{"compound": "PtPdNi2", "space_group": "Pmmm", "method": "LDA", "net moment [μB per atom]": 0.5}
{"compound": "MnGa", "system": "(101) film, about 9 Å thick ({111} on the underlying cubic axes), with Sn for the outermost Ga", "method": "PBE", "net moment [μB per atom]": 1.3}
{"compound": "D019 WCo3", "space_group": "P63/mmc", "method": "r²SCAN", "net moment [μB per atom]": 0.4}
{"compound": "CoFe", "system": "thin (001)-oriented layer, ~8 Å thick ({110} of the parent cubic lattice), outermost Fe replaced by Ru", "method": "PBEsol", "net moment [μB per atom]": 1.8}
{"compound": "Co2PtAl", "space_group": "Pmmm", "method": "PBEsol", "net moment [μB per atom]": 0.6}
{"compound": "(0001) hcp Co surface", "system": "14.1 Å thin film", "method": "LDA", "net moment [μB per atom]": 1.6}
{"compound": "(11-20) La2FeAlO6 surface", "space_group": "R-3", "system": "11.1 Å thin film", "method": "r²SCAN", "remark": "not the ground state", "net moment [μB per atom]": 0.5}
{"compound": "Mn3Fe2RuAs3", "space_group": "Amm2", "method": "LDA", "net moment [μB per atom]": 1.4}
{"compound": "(1 1 0) FeNi3B2 surface", "space_group": "Fmm2", "system": "5.4 Å thin film", "method": "PBE", "net moment [μB per atom]": 0.5}
{"compound": "Hf3VO8", "space_group": "Cm", "method": "PBE", "net moment [μB per atom]": 0.1}
{"compound": "MnFeCo", "space_group": "I4mm", "method": "r²SCAN", "net moment [μB per atom]": 2.4}
{"compound": "Eu2Cl3F", "space_group": "Pn-3m", "method": "PBEsol", "net moment [μB per atom]": 2.3}
{"compound": "D019 Fe3Ga", "space_group": "P63/mmc", "system": "(0001) surface, 4.1 Å film", "method": "PW91", "net moment [μB per atom]": 1.9}
{"compound": "(0 0 1) Fe2CoNi surface", "space_group": "Cmcm", "system": "4.1 Å thin film", "method": "LDA", "net moment [μB per atom]": 2.0}
{"compound": "(1 1 0) Mn2GaAl surface", "space_group": "Pmmm", "system": "10.9 Å thin film", "method": "PBE", "net moment [μB per atom]": 1.3}
{"compound": "(1 1 0) RuFe surface", "space_group": "Pm-3m", "system": "10.5 Å thin film", "method": "PBE", "net moment [μB per atom]": 1.6}
{"compound": "B2 GdZn", "method": "PBEsol", "net moment [μB per atom]": 3.7, "measured": "saturation moment per atom = 3.68 μB (CsCl-type cubic, 5 K, SQUID magnetometry)"}
{"compound": "Fe2Co", "system": "(010) film, about 8 Å thick ({110} on the underlying cubic axes), with Mn for the outermost Fe", "method": "r²SCAN", "net moment [μB per atom]": 2.7}
{"compound": "Co3Fe", "space_group": "Pm-3m", "method": "PBEsol", "net moment [μB per atom]": 1.9}
{"compound": "2H-BaMnO3", "space_group": "P63/mmc", "system": "(11-20) surface, 5.8 Å film", "method": "PBEsol", "remark": "not the ground state", "net moment [μB per atom]": 0.6}
{"compound": "MgFeClI3", "system": "2D sheet", "method": "LAK", "net moment [μB per atom]": 0.7}
{"compound": "Fe", "system": "thin (110)-oriented layer, about 14 Å thick, with ruthenium in place of the outermost iron", "method": "PBE", "net moment [μB per atom]": 1.6}
{"compound": "Fe3Co2Ni", "space_group": "P-3m1", "system": "(11-20) surface, 6.0 Å film", "method": "r2SCAN+rVV10", "net moment [μB per atom]": 2.2}
{"compound": "Pb2RuTaO6", "space_group": "P4/mmm", "method": "AM05", "net moment [μB per atom]": 0.1}
{"compound": "Pd", "system": "thin (311)-oriented layer, about 10 Å thick, with iron in place of the outermost palladium", "method": "LDA", "net moment [μB per atom]": 1.0}
{"compound": "CoCl2", "system": "2D sheet", "method": "PBEsol", "net moment [μB per atom]": 1.0}
{"compound": "(1 1 1) L12 MnNi3 surface", "space_group": "Pm-3m", "system": "6.2 Å thin film", "method": "RPBE", "net moment [μB per atom]": 1.4}
{"compound": "(0 0 1) CeFeNiSi surface", "space_group": "Cmcm", "system": "4.0 Å thin film", "method": "PBE", "net moment [μB per atom]": 0.0}
{"compound": "MnCrIr6Si8", "space_group": "R3", "method": "LDA", "net moment [μB per atom]": 0.2}
{"compound": "KMnS2", "space_group": "C2/c", "system": "(001) surface, 4.9 Å film", "method": "RPBE+U", "net moment [μB per atom]": 1.0}
{"compound": "MnPtS4", "space_group": "P2/m", "system": "2D sheet, 2L", "method": "r²SCAN", "net moment [μB per atom]": 0.5}
{"compound": "Mn2Fe2Co", "space_group": "C2/m", "system": "(100) surface, 5.7 Å film", "method": "r²SCAN", "net moment [μB per atom]": 3.0}